With an optimally tuned hybrid with spin-orbit coupling, we obtain for monoclinic LiSrGaN2 in P2_1/c a calculated band gap of 3.26 eV.
With HSE, we obtain for monoclinic K5ThP3 in C2/m a calculated band gap of 1.83 eV.
Calculations on cubic KBa7 in Im-3m with r²SCAN yield a calculated band gap of 0.00 eV.
Calculations on cubic Cs2Ti2O5 (cesium dititanate) in P-43m with r²SCAN+rVV10 yield a calculated band gap of 3.93 eV.
With r²SCAN+rVV10, we obtain for monoclinic K2PdP2 in P2_1/m (non-spin-polarized) a calculated band gap of 0.07 eV.
With HSE, we obtain for orthorhombic ZnMoTeO6 in P2_12_12 a calculated band gap of 4.21 eV.
Calculations on ZnBeSi2O6 in C2 with r²SCAN yield a calculated band gap of 4.73 eV.
With r²SCAN+rVV10, we obtain for monoclinic AuBr2F in C2/m a calculated band gap of 0.68 eV.
Calculations on cubic Cd2Ta2O6Se in Fd-3m with HSE yield a calculated band gap of 4.66 eV.
With r²SCAN+rVV10, we obtain for triclinic H20Si17O7F14 in P1 a calculated band gap of 3.93 eV.
With DD-r²SCANH with spin-orbit coupling, we obtain for rhombohedral Na4BaP2 in R-3m a calculated band gap of 2.06 eV.
With DD-r²SCANH with spin-orbit coupling, we obtain for tetragonal PbSeO4 (lead selenate) in I4_1/a a calculated band gap of 5.17 eV. Experimentally, PbSeO4 (P21/c) has a band gap of 4.3 eV (powder, diffuse reflectance).
Calculations on orthorhombic CsZnInCl4 in Pnma with an optimally tuned hybrid with spin-orbit coupling yield a calculated band gap of 5.98 eV.
Calculations on orthorhombic HfW2B4 in Immm with GGA-PBEsol yield a calculated band gap of 0.00 eV.
Calculations on LiPdTe in F-43m with r²SCAN yield a calculated band gap of 0.00 eV.
With HSE, we obtain for monoclinic AlGeTe3 in C2/m a calculated band gap of 1.72 eV.